Calculated properties

[r2SCAN meta-GGA] AmO3Pu (Pnma): me* along c = 4.2 m_e, effective mass of electrons along the crystallographic a axis = 7.8 m_e, me*[010] = 9.1 m_e
[r2SCAN+rVV10] Ti3O5(OH)2 (C2/m): cell volume per atom = 11 Å3/atom [measured: volume 11.31 Å³/atom (300 K, diffraction)]
[r2SCAN+U] AgNi2O6Ru (R3): band gap pressure coefficient = 6.7 meV/GPa, theoretical V(dE_g/dV) = -1.13 eV, theoretical dE_g^dir/d ln V = -1.47 eV, slope of ln(magnetic moment) vs. ln(volume) = 0.45, incompressibility K = 170 GPa
[r2SCAN meta-GGA] Ti3Mn2Ru (P4/mmm): real permittivity ε′ at 633 nm = 6.2, ε″(633 nm) = 21
[r2SCAN meta-GGA] Ge6Mn6Tb (P6/mmm): cell volume per atom = 15 Å3/atom
[r2SCAN meta-GGA] B2BaO6Te (R-3): mean Bader atomic volume of barium = 24.8 Å^3, mean Bader atomic volume of boron = 1.8 Å^3, mean Bader atomic volume of tellurium = 13.8 Å^3, mean Bader atomic volume of oxygen = 16.1 Å^3
[r2SCAN meta-GGA] CaNb2Rh3 (P4/mmm): imaginary part of the dielectric constant due to interband transitions at 3 eV = 20, imaginary part of the dielectric constant due to interband transitions at 5 eV = 12
[r2SCAN meta-GGA] Ba4CeO12Zr3 (Im-3m): energy above the ground-state hull = 23 meV atom⁻¹, cohesive energy of the solid = 6.69 eV per atom, mass density = 6.18 g cm⁻³
[r2SCAN meta-GGA] In2MgSr8 (Immm): size of the In NMR quadrupolar coupling CQ = 126 MHz, In NQR frequency ν_NQR (highest line) = 20.8 MHz
[r2SCAN meta-GGA] Sc2PdGa9 (P4/mmm): EFG Vzz (Pd) = 0.89 ×10²¹ V/m², Pd quadrupolar asymmetry parameter ηQ = 0.00, size of the Pd NMR quadrupolar coupling CQ = 14.2 MHz, Pd NQR frequency ν_NQR (highest line) = 4.25 MHz
[r2SCAN meta-GGA] La2Pd5Zn4 (Fmmm): mean Bader atomic volume of lanthanum = 22.7 Å^3, mean Bader atomic volume of palladium = 20.8 Å^3, mean Bader atomic volume of zinc = 14.8 Å^3
[r2SCAN meta-GGA] SrMg2Al (Cmcm): ħω_p (intraband, unscreened) = 3.59 eV, unscreened plasma energy (minimum over polarisation directions) = 2.95 eV, ħω of the lowest plasmon = 10.67 eV, localized surface plasmon resonance quality factor −ε1/ε2 at 633 nm = 0.48, solar-weighted absorptance of an optically thick sample = 35 %, visible light transmittance of a 10 nm film = 20 %